Computed values

Formula & Symmetry & System & Functional & Remark & Result & observed \\
\hline
Zn5HgSe3Te3 & P3m1 & at 1.5 GPa & HSE & - & onset of strong absorption (10 per μm) 3.273 eV; reflectance at 589 nm 23.29 %; refractive index at 589 nm 2.854; extinction coefficient at 589 nm 0.168; refractive index at 193 nm 2.320; extinction coefficient at 193 nm 2.169 & - \\
Ti2PtS6 & C2/m, #12 & under 6 GPa pressure & HSE06+D3(BJ) & - & volume 16.7 Å³/atom & - \\
Mn2CuNiSe4 & P-42m, #111 & - & LDA+SOC & - & density of states within about 0.2 eV of the Fermi level 0.616 states/eV per atom; largest spin moment on one atom 3.316 μB; largest orbital moment on one atom, in size 0.023 μB & - \\
Ba2Si3O8 & P21 & -1.5% biaxial strain in the (001) plane & HSE & - & calculated smallest direct gap 6.343 eV & - \\
YTi2BiO6 & I4mm, #107 & - & PET-OMat-S (machine-learned potential) & without LO-TO splitting & top optical phonon 795 cm-1 & - \\
Fe4Co2PtNi3 & Amm2, #38 & under 12 GPa pressure & r²SCAN & - & longest distance from Ni to its first shell of neighbours 2.570 Å; change in volume -5.461 % & - \\
Hf3Ru4Zn & R-3m, #166 & - & PET-OMat-S (machine-learned potential) & - & elastic constant C44 76.29 GPa; Poisson's ratio (Hill average) 0.317; longitudinal speed of sound in a polycrystal 4.762 km/s; transverse speed of sound in a polycrystal 2.465 km/s; elastic Debye temperature 324.8 K & - \\
Pt2CoNiAl6 & Pm, #6 & +3% (001) biaxial strain & r²SCAN & - & longest distance from Pt to its first shell of neighbours 2.979 Å; strain normal to the (001) plane -2.115 % & - \\
Y2Cr2C3 & C2/m, #12 & -1% (001) biaxial strain & GGA-PBEsol & - & volume 12.9 Å³/atom & - \\
Sr2Ni2GeSi & P4mm & - & vdW-DF2 & - & reflectance at 589 nm 49.61 %; refractive index at 589 nm 1.541; extinction coefficient at 589 nm 2.404; refractive index at 193 nm 1.403; extinction coefficient at 193 nm 1.543 & - \\
MgSn2S2Se & I4mm, #107 & - & HSE & - & calculated band gap 0.71 eV & - \\
Co6Mg3Al2Si & Immm, #71 & under 4.5 GPa pressure & GGA-PBEsol & - & density of states within about 0.4 eV of the Fermi level 0.625 states/eV per atom & - \\
Ge2SnSi3C6 & P1, #1 & - & PBEsol+D3(BJ) & doubtful: it includes the strain energy of another functional's geometry & energy of formation 0.47 eV/atom & - \\
Hf3PtS2Se6 & P2/m, #10 & uniaxial strain ε = +1% along [010] & HSE06+D3 & - & longest distance from Pt to its first shell of neighbours 2.554 Å; mean transverse strain -0.216 % & - \\
Mg6SnSSe6 & R3m, #160 & - & r²SCAN & - & mean electron mass 0.31 m_e & - \\
Zr3In2Ga & P4/mmm, #123 & - & AM05 & - & density of states within about 0.2 eV of the Fermi level 0.716 states/eV per atom & - \\
HfTaS3Se & Cm, #8 & - & HSE06+D3(BJ) & - & calculated band gap 0.00 eV & - \\
AgPd2Zn & Fm-3m, #225 & - & r²SCAN & - & volume 15.1 Å³/atom & - \\
ferroelectric orthorhombic zirconium oxide & - & [010]–[100] shear strain: +4.5% & r²SCAN & - & energy relative to the unstrained cell 8.785 meV/atom; shear stress 5.412 GPa & - \\
Zr4Nb5 & P-3m1, #164 & - & GGA-PBEsol & - & lowest optical phonon at the zone centre (negative if imaginary) 55.94 cm⁻¹ & - \\
beta-lithium orthotantalate & - & under 10 GPa pressure & HSE & - & calculated smallest direct gap 6.124 eV & Li3TaO4 (C2/c) at ambient pressure: smallest direct gap 4.85 eV (diffuse reflectance) \\
Cu2ZnPbS4 & Ama2, #40 & - & PET-MAD-S 1.6 (machine-learned potential) & - & volume 20.5 Å³/atom & - \\
HfAlPd6 & P4/mmm, #123 & - & r²SCAN & - & energy of formation -0.76 eV/atom & - \\
YGaSn & P6/mmm, #191 & at the lattice parameters of PuGaSn & AM05 & - & density of states within about 0.2 eV of the Fermi level 0.491 states/eV per atom & - \\